Task: estimate the r2SCAN+D3(BJ) result for YbOCl (R-3m) (at 4 GPa) (remark: without LO-TO splitting).
Answer: highest Γ-point phonon frequency 479 cm^-1

Task: estimate the DFT-PBEsol result for CaKSb (P4/nmm) (remark: without LO-TO splitting).
Answer: highest Γ-point phonon frequency 204 cm^-1

Task: estimate the PET-OMAD-S (machine-learned potential) result for Li2Pb2S3 (C2/m) (remark: without LO-TO splitting).
Answer: highest Γ-point phonon frequency 397 cm^-1

Experiment gives unstrained Se2W (P63/mmc) a highest zone-centre phonon of 310 cm⁻¹ (resonant Raman scattering).
Task: estimate the r2SCAN+D3(BJ) result for 2H-Se2W (sheared by +4.5% between the [11-20] and [0001] axes) (remark: without LO-TO splitting).
Answer: highest Γ-point phonon frequency 312 cm^-1

Q: What does EAM (force field) give for Cu2FePt (P4mm) (remark: without LO-TO splitting)?
A: The highest Γ-point phonon frequency is 272 cm^-1.

Task: estimate the PET-OMat-S (machine-learned potential) result for CGe7 (Amm2) (remark: without LO-TO splitting).
Answer: highest Γ-point phonon frequency 520 cm^-1

Q: What does DFT-r2SCAN give for Ca4Po3Te (Pm-3m) (remark: without LO-TO splitting)?
A: The highest Γ-point phonon frequency is 158 cm^-1.

Task: estimate the DFT-PBEsol result for ordered In0.8Ga0.2As0.2Sb0.8 (Imm2) (at 3 GPa) (remark: without LO-TO splitting).
Answer: highest Γ-point phonon frequency 218 cm^-1

Q: What does DFT-PBEsol give for gurimite (Ba3O8V2) (-0.5% (0001) biaxial strain) (remark: without LO-TO splitting)?
A: The highest Γ-point phonon frequency is 860 cm^-1.

Task: estimate the DFT-PBEsol result for Hf2AlN3 (Immm) (remark: without LO-TO splitting).
Answer: highest Γ-point phonon frequency 656 cm^-1

Q: What does LDA+U give for CsNaS2Zn (I-4m2) (remark: without LO-TO splitting)?
A: The highest Γ-point phonon frequency is 360 cm^-1.

Task: estimate the PET-MAD-S 1.6 (machine-learned potential) result for KNaSn2Cl6 (R3) (remark: without LO-TO splitting).
Answer: highest Γ-point phonon frequency 266 cm^-1